Calculated properties

DFT-PBEsol run on Li₂CdGeBr₆ [R3, #146] finished: volume = 25.3 Å³/atom
DFT (LDA) run on SnCN₂ [P6₃/mmc, #194] finished: volume = 15.5 Å³/atom
rev-vdW-DF2 run on ScHfZr₃ [Cm, #8] finished: volume = 22.6 Å³/atom
MACE-MPA-0+D3(BJ) (machine-learned potential) run on Sr2Sc2Si2PN5 [P1] finished: volume = 14.9 Å³/atom
r2SCAN+rVV10 run on ordered SnPtS₁.₅Se₂.₅ [Pm, #6] finished: volume = 23.3 Å³/atom
DFT (LDA) run on Rb2HgTe [Fm-3m] finished: volume = 35.2 Å³/atom
vdW-DF3-opt1 run on ordered Pb₂AsCl₀.₅Br₀.₅ [P2/m, #10] finished: volume = 29.3 Å³/atom
DFT-HSE06 run on YScCu [I4mm, #107] finished: volume = 22.9 Å³/atom
rev-vdW-DF2 run on KTlPb₂Br₆ [R3, #146] finished: volume = 38.9 Å³/atom
DFT-HSE06 run on GdOF [R3̄m, #166] finished: volume = 13.9 Å³/atom
r2SCAN+D3(BJ) run on Mo₃S₄SeTe [Cm, #8], at 2 GPa finished: volume = 18.9 Å³/atom
DFT-PBEsol run on NaIrS₂ [R3̄m, #166] finished: volume = 21.2 Å³/atom
DFT (LDA) run on CsBrF₆ [R3̄m, #166], +0.75% biaxial strain in the (11-20) plane finished: volume = 16.2 Å³/atom [measured: unstrained CsBrF6 (R-3): volume 17.48 Å³/atom (diffraction)]
SevenNet-0+D3(BJ) (machine-learned potential) run on Sr5CaGeO8 [Immm] finished: volume = 16.2 Å³/atom
r2SCAN+D3(BJ) run on BeZn₃SeTe₂S [Pmm2, #25] finished: volume = 22.8 Å³/atom
MACE-MPA-0 (machine-learned potential) run on Hf2CrMn2Fe [C2/m] finished: volume = 14.5 Å³/atom
DFT-HSE06 run on wurtzite GaAs [P6₃mc, #186] finished: volume = 22.9 Å³/atom [measured: GaAs (F-43m): volume 22.59 Å³/atom (diffraction)]
r2SCAN+rVV10 run on BeAg₂GeSe₄ [I4̄, #82] finished: volume = 22.6 Å³/atom
LAK run on TiPtNi₂ [P4/mmm, #123] finished: volume = 13.2 Å³/atom
HSE12 run on ordered In₀.₆Al₀.₄As₀.₂Sb₀.₈ [R3m, #160], at 2 GPa finished: volume = 30.1 Å³/atom
DFT-PBEsol run on ZrIr₂Fe [P4/mmm, #123] finished: volume = 14.6 Å³/atom
DFT-HSE06 run on Cd2Be3S3Se2 [R3m] finished: volume = 19.5 Å³/atom
rVV10 run on Sn2Pt2S6TeSe [Cm] (remark: doubtful: it relaxed to a cell whose proportions differ from the given one's by over 8%) finished: volume = 22.7 Å³/atom
rSCAN run on wurtzite CdS [P6₃mc, #186], +1.5% uniaxial strain along [1-100] finished: volume = 25.5 Å³/atom [measured: unstrained CdS (P63mc): volume 25.12 Å³/atom (diffraction)]